DFT results

Q: What does LDA give for C4H8N2O4 in C2/m (at 6 GPa)?
A: The cell volume per atom is 7.3 Å3/atom.
In experiments on C4H8N2O4 (C2/m) at ambient pressure, the volume is 9.35 Å³/atom (diffraction).